formula, space group, system, functional, remark, result, measured
zincblende cadmium sulfide, F-43m, -, GGA-PBEsol, without LO-TO splitting, highest Γ-point phonon frequency 233 cm⁻¹, "CdS (F-43m): highest zone-centre phonon = 246 cm⁻¹ (film, 4.1 nm, 100 K, in situ resonant Raman)"
Ba2RuZnO6, Fm-3m, -, HSE, not the ground state, spin polarisation of the electronic states near the Fermi level 100 %, -
rhombohedral AsSe (arsenic monoselenide), R-3m, -, rVV10, -, density 5.579 g/cm³; ⟨d_NN⟩ 2.840 angstrom; lattice parameter a 4.031 angstrom; cell length c 9.768 angstrom; avg. 1NN shell distance (As site) 2.840 angstrom, "AsSe (monoclinic, P21/c): density = 4.811 g/cm³"
tetragonal PdPt5, P4/mmm, -, LDA, doubtful: it includes the strain energy of another functional's geometry, formation energy from the elements 0.00 eV/atom, -
TaNiSi, F-43m, at 20 GPa, GGA-PBEsol, doubtful: two programs disagree under PBEsol, room-temperature resistivity 56.0 uOhm cm, -
MgZnCdO3, P1, -, r²SCAN, -, volume 13.1 Å³ per atom, -
Ca2NI, P63/mmc, at 0.5 GPa, LAK, -, computed minimum direct band gap 2.967 eV, -
rhombohedral Ga3Zn3Hf, R-3m, -, r2SCAN+SOC, -, volume 17.7 Å³ per atom, -
rhombohedral SnCaNa2Cl6, R3, -, r²SCAN, -, directionally averaged hole effective mass (harmonic mean) 3.360 m₀, -
orthorhombic AlZn2PdLa, Imm2, -, HSEsol, -, minimum optical phonon frequency ω_min at the Γ point (imaginary modes negative) 77.96 cm⁻¹, -
orthorhombic Al3Ni5, Cmmm, "+3% biaxial strain in the (010) plane, other dimensions held", r²SCAN, -, minimum optical phonon frequency ω_min at the Γ point (imaginary modes negative) 111.4 cm⁻¹, -
YScIn2N4, R-3m, at 5 GPa, MACE-MPA-0 (machine-learned potential), -, volume 12.6 Å³ per atom, -